| formula | space group | case | experimental value | theory | remark | result |
|---|---|---|---|---|---|---|
| Zn2HgMgS4 | No. 121 | Se-for-S substitution, 1/16 substitution | - | hybrid DFT (HSE06) | - | calculated maximum gap around the Fermi energy 2.560 eV; calculated gap between the highest occupied and lowest unoccupied levels 2.560 eV |
| AlGa2InAs4 | No. 82 | - | - | hybrid DFT (HSE06) | - | calculated maximum gap around the Fermi energy 1.430 eV; calculated gap between the highest occupied and lowest unoccupied levels 1.430 eV |
| InGaPSb | I212121 | Si substituting for P, 1 in 8 | - | MGGAC | - | calculated maximum gap around the Fermi energy 1.113 eV; calculated gap between the highest occupied and lowest unoccupied levels 0.000 eV |
| Cd3AsCl2Br | No. 6 | S-for-Cl substitution (2-fold site), 1/8 substitution | - | hybrid DFT (HSE06) | - | calculated maximum gap around the Fermi energy 1.292 eV; calculated gap between the highest occupied and lowest unoccupied levels 0.000 eV |
| HgNa2Br4 | No. 65 | - | - | hybrid DFT (HSE06) | - | calculated maximum gap around the Fermi energy 3.008 eV; calculated gap between the highest occupied and lowest unoccupied levels 3.008 eV |
| HgCd5S3Se3 | No. 156 | neutral native Cd interstitial, calculated in a cell of 36 atoms | - | DFT (PBEsol) | - | calculated maximum gap around the Fermi energy 0.549 eV; calculated gap between the highest occupied and lowest unoccupied levels 0.549 eV |
| InN | F-43m | Ni substituting for In, 3.7% Ni | undoped InN (zincblende, F-43m): band gap = 0.61 eV (direct) | hybrid DFT (HSE06) | - | calculated maximum gap around the Fermi energy 0.591 eV; calculated gap between the highest occupied and lowest unoccupied levels 0.591 eV; net spin magnetisation per cell 3 μB; highest spin magnetic moment among all atomic sites 1.918 μB |
| Zn2MgS3 | No. 8 | In-for-Zn substitution, 1/10 substitution | - | PBE0 | - | calculated maximum gap around the Fermi energy 2.275 eV; calculated gap between the highest occupied and lowest unoccupied levels 1.127 eV; net spin magnetisation per cell 0.999 μB; highest spin magnetic moment among all atomic sites 0.280 μB |
| SrLuCuSe3 | Cmcm | S substituting for Se (5-fold site), 1 in 18 | - | hybrid DFT (HSE06) | - | calculated maximum gap around the Fermi energy 1.994 eV; calculated gap between the highest occupied and lowest unoccupied levels 1.994 eV |
| Mo2ZrO8 | No. 12 | Ta-for-Mo substitution, 1/8 substitution | - | hybrid DFT (HSE06) | doubtful: the cells may differ in a second way, such as a distortion that only some of them made, so their differences needn't come from the stated change | calculated maximum gap around the Fermi energy 2.474 eV; calculated gap between the highest occupied and lowest unoccupied levels 2.474 eV |
| alpha-Li2O | - | - | band gap = 8.0 eV | vdW-DF-cx | - | calculated maximum gap around the Fermi energy 5.066 eV; calculated gap between the highest occupied and lowest unoccupied levels 5.066 eV |
| In3ZnAsSe4 | No. 1 | Ge-for-In substitution (site 2 of 3), 1/12 substitution | - | hybrid DFT (HSE06) | - | calculated maximum gap around the Fermi energy 1.028 eV; calculated gap between the highest occupied and lowest unoccupied levels 0.077 eV; net spin magnetisation per cell 0.999 μB; highest spin magnetic moment among all atomic sites 0.150 μB |
| montroydite (HgO) | - | - | band gap = 2.2 eV | M08-HX | - | calculated maximum gap around the Fermi energy 5.203 eV; calculated gap between the highest occupied and lowest unoccupied levels 5.203 eV |
| In2S3 | No. 141 | Sb-for-S substitution (site 1 of 3), 1/24 substitution | undoped In2S3 (β, I41/amd): band gap = 2.1 eV (indirect) | DFT (r2SCAN) | doubtful | calculated maximum gap around the Fermi energy 0.312 eV |
| SnGeO4 | No. 65 | B-for-Ge substitution, 1/8 substitution | - | hybrid DFT (HSE06) | - | calculated maximum gap around the Fermi energy 1.619 eV; calculated gap between the highest occupied and lowest unoccupied levels 1.266 eV; net spin magnetisation per cell 1 μB; highest spin magnetic moment among all atomic sites 0.404 μB |
| Ga6P5Sb | No. 156 | - | - | hybrid DFT (HSE06) | - | calculated maximum gap around the Fermi energy 0.327 eV; calculated gap between the highest occupied and lowest unoccupied levels 0.327 eV |
| β′-MoO3 | - | Lu-for-Mo substitution (site 1 of 2), 1/8 substitution | undoped MoO3 (Pnma): band gap = 2.8 eV (powder, diffuse reflectance) | RS-DDH | doubtful | calculated maximum gap around the Fermi energy 1.897 eV |
| delafossite GaCuO2 | - | - | band gap = 2.55 eV (powder, optical absorption) | DSH | - | calculated maximum gap around the Fermi energy 2.950 eV; calculated gap between the highest occupied and lowest unoccupied levels 2.950 eV |
| NiBa3O4 | No. 167 | F-for-O substitution (next to 6 Ba), 1/16 substitution | - | r2SCAN+rVV10 | - | calculated maximum gap around the Fermi energy 1.079 eV; calculated gap between the highest occupied and lowest unoccupied levels 0.000 eV |
| chalcocyanite (CuSO4) | - | neutral Cu vacancy, calculated in a cell of 48 atoms | - | HSE12s | not the ground state | calculated maximum gap around the Fermi energy 4.022 eV; calculated gap between the highest occupied and lowest unoccupied levels 0.022 eV; net spin magnetisation per cell 9 μB; highest spin magnetic moment among all atomic sites 0.944 μB |
| MgZrNb2O8 | C2 | neutral Mg-on-Nb antisite (site 1 of 2), 24-atom cell | - | optB86b-vdW | - | calculated maximum gap around the Fermi energy 2.608 eV; calculated gap between the highest occupied and lowest unoccupied levels 0.000 eV |
| Al2MgO4 | No. 141 | Pd-for-Mg substitution, 1/4 substitution | - | LAK | - | calculated maximum gap around the Fermi energy 2.631 eV; calculated gap between the highest occupied and lowest unoccupied levels 0.000 eV |
| ZnCdSSe | No. 156 | - | Cd0.5Zn0.5S0.5Se0.5 (wurtzite, P63mc): band gap = 2.45 eV (film, 300 K, optical transmission) | DFT (PBEsol) | - | calculated maximum gap around the Fermi energy 0.658 eV; calculated gap between the highest occupied and lowest unoccupied levels 0.658 eV |
| Al4InSc3N8 | No. 6 | O-for-N substitution (site 3 of 8), x_O = 6.25% | - | r2SCAN+D3(BJ)-ATM | - | calculated maximum gap around the Fermi energy 1.825 eV; calculated gap between the highest occupied and lowest unoccupied levels 0.000 eV |
| MgAl10O16 | R3m | - | - | hybrid DFT (HSE06) | - | calculated maximum gap around the Fermi energy 6.606 eV; calculated gap between the highest occupied and lowest unoccupied levels 6.606 eV |
| zinc-blende LiCl | - | - | LiCl (rock salt, Fm-3m): band gap = 9.4 eV (mostly low-temperature values) | hybrid DFT (HSE06) | - | calculated maximum gap around the Fermi energy 7.420 eV; calculated gap between the highest occupied and lowest unoccupied levels 7.420 eV |
| CdAt3 | C2 | neutral At vacancy (site 1 of 4), 32-atom cell | - | DD-r2SCANH | doubtful | calculated maximum gap around the Fermi energy 1.595 eV |
| ZnCd3Se3Te | No. 6 | neutral Se vacancy (site 1 of 3), calculated in a cell of 32 atoms | - | B1WC | - | calculated maximum gap around the Fermi energy 2.064 eV; calculated gap between the highest occupied and lowest unoccupied levels 2.064 eV |
| MgS | F-43m | neutral S interstitial, 54-atom cell | - | evGW@r2SCAN | - | calculated maximum gap around the Fermi energy 4.698 eV; calculated gap between the highest occupied and lowest unoccupied levels 4.698 eV |
| NbTaK2O6 | No. 44 | neutral O vacancy (site 2 of 3), calculated in a cell of 30 atoms | undoped KTa0.5Nb0.5O3 (alloy): band gap = 3.6 eV | DFT-LDA | - | calculated maximum gap around the Fermi energy 1.693 eV; calculated gap between the highest occupied and lowest unoccupied levels 0.000 eV |
| Hg2Cd2PbSe5 | No. 1 | neutral Se vacancy (next to 1 Cd, 1 Hg and 2 Pb), calculated in a cell of 30 atoms | - | GW (G0W0@r2SCAN) | - | calculated maximum gap around the Fermi energy 0.811 eV; calculated gap between the highest occupied and lowest unoccupied levels 0.811 eV |
| chalcopyrite CdGeP2 | - | Cl-for-P substitution, 1/16 substitution | undoped CdGeP2 (I-42d): band gap = 1.8 eV | DD-RSH-CAM | - | calculated maximum gap around the Fermi energy 1.142 eV; calculated gap between the highest occupied and lowest unoccupied levels 1.142 eV |